Compound, Symmetry, System, Functional, Theoretical band-gap energy [eV], experiment
PbSnSSe (11-20) surface, R3m, film 12.6 angstroms in thickness, WC, 1.16, -
zirconium platinum silicide ZrPtSi, F-43m, "(110) surface plane, film 6.5 angstroms in thickness", rSCAN, 0.00, -
CoAl, -, "(001) film, about 12 Å thick (on the ordered crystal's own axes)", r²SCAN, 0.00, -
Ga2AlP2As (11-20) surface, P3m1, film 5.9 angstroms in thickness, rSCAN, 0.57, -
scandium nickel silicide ScNiSi, Pnma, "(010) surface plane, film 4.0 angstroms in thickness", PBE, 0.00, -
Cs5Ca2As3, I4/mmm, -, PBE, 0.17, -
NbW intermetallic, Cmme, "(010) surface plane, film 4.5 angstroms in thickness", PBEsol, 0.00, -
GeSi3 (11-20) surface, R3m, H-terminated 7.8 Å slab, PBE0@PBE, 2.47, -
WMoS2Se2, Pm, "sheet, 3 layers", LDA, 0.98, "WMoS2Se2 (alloy, P63/mmc): optical gap = 1.74 eV (nanostructure, UV-Vis absorbance)"
w-BN, P6_3mc, -, PBEsol, 5.26, "BN (phase not stated): band gap = 6.4 eV (300 K, indirect)"
Ga3As2N, Cmc21, -, PBE0, 2.26, -
WSeTe, P6_3mc, -, HSE03, 1.10, -